[HSE06] HgCsSF (No. 2): calculated band gap = 3.70 eV
[r2SCAN+rVV10] ReO2Cl2 (No. 12): cell volume per atom = 18.9 Å³ per atom
[HSE06] CaSrCs2H6 (No. 225): calculated band gap = 4.08 eV
[r2SCAN] TlF3 (No. 227): magnetization M = 0.00 Bohr magnetons per atom
[r2SCAN] BaMo6S8 (R-3): mass per unit volume = 5.34 g/cc, signed distance to the hull of all other phases (positive above) = -23 meV/atom, E_coh = 5.03 eV/atom, density of states at the Fermi level = 0.22 per eV per atom
[r2SCAN] CoS2 (No. 205): largest site-resolved magnetic moment = 1.05 μB, saturation magnetic polarisation Js = 0.28 T, magnitude of the spin polarization at the Fermi level = 100 %, energy by which FM order is favored over the best competing order = 48 meV per magnetic atom; vs expt.: ordered moment = 0.9 μB (pyrite, for Co, 2 K), saturation moment per atom = 0.27 μB (pyrite, given as unpaired electrons per Co, saturation magnetization)
[the learned potential PET-OMATPES, at its own relaxed structure and not DFT's] Rb2Co2O5 (Fdd2): mean atomic volume of the MLFF-optimized structure = 17.72 Å³ per atom, MLFF-predicted E_form after MLFF relaxation = -1.238 eV/atom, ΔE_MLIP vs. competing phases (all phases MLIP-relaxed) = 161 meV/atom
[HSE06] WCu2O4 (No. 42): ΔEf = -1.41 eV/atom